Calculated properties

Task: estimate the r2SCAN result for CsCdInTe3 (C2/c).
Answer: computed least direct gap 1.68 eV
Experiment gives it a band gap of 1.78 eV (direct).

Task: estimate the HSE06 result for Tl (thallium) (P6_3/mmc).
Answer: lattice constant a 3.559 Å and lattice constant c 5.505 Å
In the lab, it shows a = 3.46 Å (hex).

Q: What does RPBE give for β-dimolybdenum nitride?
A: The volume is 12.3 Å³/atom.
Experiment gives it a volume of 11.76 Å³/atom (diffraction).

Task: estimate the r2SCAN result for olivine lithium iron phosphate.
Answer: lattice constant a 10.291 Å, lattice constant b 5.991 Å and lattice constant c 4.675 Å
Experimentally, LiFePO4 (Pnma) has a = 4.695, b = 10.319, c = 6.003 Å (olivine, powder, 300 K, Pbnm setting, X-ray diffraction, on the paper's own axes).

Q: What does r2SCAN give for Heusler Co2TiAl (Fm-3m)?
A: The formation energy is -0.60 eV/atom.
When it is measured, the formation enthalpy is -220 kJ/mol (powder, 298 K, high-temperature direct synthesis calorimetry).

Task: estimate the LAK result for fluorite-type LuH2 (Fm-3m).
Answer: lattice constant a 5.043 Å
Experiment gives LuH2 (Fm-3m) a = 5.033 Å (fluorite type).

Task: estimate the r2SCAN, corrected for spin-orbit coupling result for defect chalcopyrite mercury indium selenide.
Answer: computed band gap 0.93 eV
Experimentally, HgIn2Se4 (I-4) has a band gap of 1.58 eV (experimental column of Table 2).

Q: What does revPBE give for cubic barium zirconate (remark: of the electrons alone, at long wavelengths)?
A: The refractive index is 2.20 and the birefringence is 0.000.